tetragonal MgCd4Se5 (space group I-4m2, no. 119), uniaxially strained by +2% along [110] / PET-OMAD-S (machine-learned potential) / atomic volume: 28 Å³/atom
trigonal SrGeCO (space group P3m1, no. 156) / DFT-PBE / atomic volume: 20 Å³/atom
Mo2As2O (space group R-3m), +3% uniaxial strain along [0001] / LAK / atomic volume: 21 Å³/atom
zincblende AlP / DFT (LDA) / atomic volume: 20 Å³/atom
wurtzite SiC / DFT-PBE / atomic volume: 10 Å³/atom; vs measured: volume = 10.34 Å³/atom (diffraction)
monoclinic IrCoCu4Al6 (space group P2/m, no. 10), at a pressure of 4 GPa / DFT-PBEsol / atomic volume: 13 Å³/atom
15R-ZnS, uniaxially strained by -0.5% along [1-100] / DFT-PBE / atomic volume: 20 Å³/atom; vs measured: unstrained ZnS (15-layer polytype, R3m): volume = 19.85 Å³/atom (diffraction)
tetragonal Cs2LiInBr6 (space group P4/mmm, no. 123), P4/mmm configuration, 33% heteroatomic pairs / DFT-PBE / atomic volume: 36 Å³/atom
HfAuSiP (space group P4/nmm) / DFT-PBEsol / atomic volume: 16 Å³/atom
tetragonal SrBaHf2O6 (space group P4/mmm, no. 123), uniaxially strained by -1% along [110] / DFT (LDA) / atomic volume: 14 Å³/atom
orthorhombic SrSnS3 (space group Pnma, no. 62), uniaxially strained by +3% along [100] / PBE+D3(BJ) / atomic volume: 23 Å³/atom
tetragonal TlAlH4 (space group I4/mcm, no. 140) / DFT-PBEsol / atomic volume: 12 Å³/atom
tetragonal Ba4Co6WO16 (space group I-4m2, no. 119) / PBE+U / atomic volume: 18 Å³/atom
rhombohedral Ga4As3Sb (space group R3m, no. 160), -0.8% biaxial strain parallel to (0001) / DFT-PBEsol / atomic volume: 24 Å³/atom
rhombohedral In2GaAlO6 (space group R3, no. 146), uniaxially strained by -0.75% along [1-100] / MACE-MPA-0 (machine-learned potential) / atomic volume: 11 Å³/atom
orthorhombic W10GeSi5 (space group Fmm2, no. 42), uniaxially strained by +2.4% along [010] / DFT-PBEsol / atomic volume: 14 Å³/atom
rhombohedral InAl4P5 (space group R3m, no. 160), uniaxially strained by -3% along [0001] / SCAN / atomic volume: 21 Å³/atom
monoclinic PbGe4Si7 (space group Cm, no. 8) / DFT (LDA) / atomic volume: 21 Å³/atom
tetragonal MnFeNi6 (space group P4/mmm, no. 123), +1.5% biaxial strain parallel to (100) / MACE-MPA-0 (machine-learned potential) / atomic volume: 11 Å³/atom
monoclinic CdCo3O4 (space group Pm, no. 6) / DFT-PBEsol (remark: not the ground state) / atomic volume: 12 Å³/atom
tetragonal Pb2SnHf3O9 (space group P4/mmm, no. 123) / SevenNet-l3i5 (machine-learned potential) / atomic volume: 14 Å³/atom
monoclinic Nb2W2S7Se (space group Pm, no. 6) / PBE+D3(BJ) / atomic volume: 18 Å³/atom
TaWS2Te2 (space group Cm) / r2SCAN+D3(BJ) / atomic volume: 22 Å³/atom
FePt2Ni3 (space group P4/mmm), -1% biaxial strain in the (001) plane / DFT-PBEsol / atomic volume: 12 Å³/atom